Calculated properties

When hexagonal Mn3Ge (P63/mmc) (+2.4% biaxial strain in the (11-20) plane) is calculated with DFT-LDA, the DOS near EF (about ±0.2 eV) is 1.478 states/eV per atom, the spin polarization near EF is -9.67 % and the highest spin moment of any atom is 2.754 Bohr magnetons. In the lab, unstrained Mn3Ge (hexagonal, P63/mmc) shows an ordered moment of 2 μB (for Mn, neutron diffraction). We ran GGA-PBEsol on AgBr (P42/mnm) (remark: doubtful) and found that its average ε∞ is 4.618 and its mean long-wavelength refractive index is 2.149. In the lab, AgBr (Fm-3m) shows an electronic permittivity of 4.6 (from n squared) and a refractive index of 2.253 (at 589.3 nm).